Simulation summary

Within LDA, Al4CoIrPt2 [No. 65] (remark: doubtful: it includes the strain energy of another functional's geometry) is found to have a ΔEf of -0.86 eV/atom.
Y3MoS6 [R-3] was studied in r2SCAN (remark: not the ground state; doubtful: it includes the strain energy of another functional's geometry), where its ΔEf equals -1.81 eV/atom.
Within HSE06, Br2GeH2 [No. 12] (lattice parameters set to GeH2Cl2 values) is found to have a conduction-band effective mass of 0.38 m0.
HgPb2SnTe4 [No. 10] was studied in MS-B86bl, where its DOS within ~0.2 eV of EF equals 0.265 states/eV per atom.
Within MS1, Mo4GaTe4Se4 [F-43m] is found to have a DOS within ~0.4 eV of EF of 0.547 states/eV per atom, a spin polarization around the Fermi energy of -17.31 % and a maximum spin magnetic moment on a single atom of 0.210 Bohr magnetons.
CoSn8 [No. 189] was studied in r2SCAN+rVV10, where its V/N equals 24.7 A^3/atom.
Bi2F8Fe [No. 12] was studied in PBEsol+U+SOC, where its maximum spin magnetic moment on a single atom equals 3.798 Bohr magnetons and its maximum absolute local orbital moment equals 0.076 Bohr magnetons.
Within PET-OMat-S (machine-learned potential), Ge4SSe4Sr [No. 71] is found to have a V/N of 24.1 A^3/atom.
Within MS-B86bl, O8Si2SnZr [No. 82] (+3% biaxial strain in (001), no Poisson relaxation) is found to have a conduction-band effective mass of 0.43 m0.
Within optPBE-vdW, AlMo [C2/m] is found to have a V/N of 15.5 A^3/atom.
Within SevenNet-0 (machine-learned potential), ErGa4Ti2 [No. 139] ((001) in-plane biaxial strain of +1.5%) is found to have a strain-induced change in total energy of 2.426 meV per atom and an average in-plane stress (tensile positive) of 1.398 GPa.
Cr4Se8Sr [No. 166] (spins antiparallel between neighbouring (10-10) planes) was studied in PBEsol, where its magnetization M equals 0.00 μ_B/atom.
Ba3Ge4 [No. 71] was studied in PBEsol, where its ΔEf equals -0.59 eV/atom.
BaPb2S4Sr [No. 10] was studied in HSE06, where its ΔEf equals -1.40 eV/atom.
Within PBEsol, AlBi2O6Ti [No. 146] is found to have a DOS within ~0.2 eV of EF of 0.350 states/eV per atom.
Ca2O9Sc4Sr [No. 155] was studied in PBEsol, where its V/N equals 13.0 A^3/atom.
Within GW (G₀W₀@r2SCAN), Na2ZnSnSe4 [I-42m] (at 1 GPa) is found to have a calculated E_gap of 2.85 eV.
Within mBEEF, VClBr3 [Pmn21] is found to have a magnetization M of 0.20 μ_B/atom.
Within PBEsol+D3(BJ), CdLi2MgSb2 [No. 115] is found to have a hole eff. mass (directional harmonic avg.) of 0.178 m0.
Within HSE06, PbSe4SnZn2 [No. 47] is found to have a calculated E_gap of 0.00 eV.
Within LDA, Cu2O3Sr [No. 59] is found to have a DOS within ~0.4 eV of EF of 0.299 states/eV per atom.
Within PBEsol0, Ga6AlP3As4 [Imm2] is found to have a calculated minimum direct band gap of 2.529 eV.
Within WC, Ba2LaO6Ru [No. 148] (uniaxially strained by +1.6% along [1-100]) is found to have a magnetization M of 0.30 μ_B/atom.
SrTe3 [No. 113] (under an applied pressure of 0.5 GPa) was studied in PBEsol, where its V/N equals 30.7 A^3/atom.
Rh2Al3 [I4/mmm] was studied in HSE06, where its calculated E_gap equals 0.00 eV.
Within r2SCAN, BaAg2MnS4 [I222] (+0.75% shear strain between [001] and [100]) is found to have a magnetization M of 0.40 μ_B/atom.
CuSbTe [Pmn21] was studied in MACE-MPA-0 (machine-learned potential), where its B0 equals 52 GPa.
AsGaNi2O6 [No. 146] was studied in CAM-B3LYP, where its calculated E_gap equals 6.26 eV.
Ir3Mn [No. 63] was studied in HISS, where its calculated E_gap equals 0.00 eV.
Within PBE, BaMnSi [No. 198] is found to have a magnetization M of 1.07 μ_B/atom.
Within MS1, Nb6Pd7 [No. 166] is found to have a DOS within ~0.4 eV of EF of 1.017 states/eV per atom.
Within vdW-DF3-opt1, BaCuTe3Y [No. 63] is found to have a V/N of 30.2 A^3/atom. Measurements on it find a volume of 30.44 Å³/atom (diffraction).